Computed values

Crystal & Symmetry & System & Theory & Remark & Result & measured \\
\hline
ordered Ga0.5Al0.5As & C2 & (100)-oriented surface, 20.3 Å thick film & LDA & doubtful: it includes the strain energy of another functional's geometry & surface energy 0.86 J/m² & - \\
TiZnTe4 & P2/m & - & r²SCAN+SOC & doubtful: it includes the strain energy of another functional's geometry & formation energy -0.41 eV per atom & - \\
Sn3CGe2 & P3m1 & (11-20)-oriented surface, 4.1 Å thick film & PBEsol & - & electron affinity 4.13 eV & - \\
ordered W0.5Mo0.5Te2 & P21/m & - & PBE+D3(BJ) & - & lattice constant a 6.300 Å; lattice constant b 3.482 Å; lattice constant c 13.42 Å; β of the conventional cell 93.88 ° & - \\
pyrite-type IrO2 & - & (001)-oriented surface, 12.2 Å thick film & r2SCAN & - & surface energy 2.13 J/m² & - \\
AlNi & - & (110) surface slab, ≈10 Å thick, Al → Ti substitution at the outermost Al sites & PBE & - & mean distance to the nearest neighbour 2.478 Å; height between the outermost atoms 8.553 Å; distance from a replaced site to the nearest atom of the rest of the film 2.523 Å & - \\
TiAl2 & Cmcm & (001) surface, 5.6 Å film & PBEsol & - & mean distance to the nearest neighbour 2.710 Å; distance between the film's outermost nuclei 3.819 Å; shortest distance between two atoms 2.686 Å & - \\
GaBSb2 & R3m & Sn substitutional on Sb (next to 3 B and 1 Ga), 1 out of 14 & r2SCAN & - & density of states within about 0.4 eV of the Fermi level 0.099 states/eV per atom & - \\
ZnS & Cm & Sb substitutional on S (site 1 of 5), 1 out of 15 & PBEsol & - & substitution energy 3.19 eV & - \\
In2Al5 & C2/m & (100) surface, 13.4 Å film & LDA & - & work function 4.28 eV & - \\
FeCoNi & I4mm & - & EAM (force field) & - & bulk modulus 155 GPa & FeCoNi (alloy, Fm-3m): bulk modulus = 177 GPa (from single-crystal sound velocities) \\
4H-PbI2 & - & - & HSE06@PBE & - & calculated smallest direct gap 2.817 eV & PbI2 (P63mc): band gap = 2.54 eV (nanostructure, 6 nm, 4 K, band-edge exciton photoluminescence peak wavelength) \\
beta-CuCl & - & (10-10)-oriented surface, 16.6 Å thick film & r2SCAN & - & ionization potential 5.30 eV & - \\
Sn2MoWO10 & Pm & - & r²SCAN+SOC & doubtful: the cell and its end members may not have kept one structure & energy of mixing from SnWO5 and SnMoO5 in the Pmc21 structure 0.585 meV/atom & - \\
ordered CdSe0.75S0.25 & P-43m & - & PET-MAD-S 1.6 (machine-learned potential) & - & volume 27.9 Å³ per atom & - \\
ordered Sc0.6Ga0.4N & C2/m & - & PET-OMAD-S+D3(BJ) (machine-learned potential) & - & volume 10.3 Å³ per atom & - \\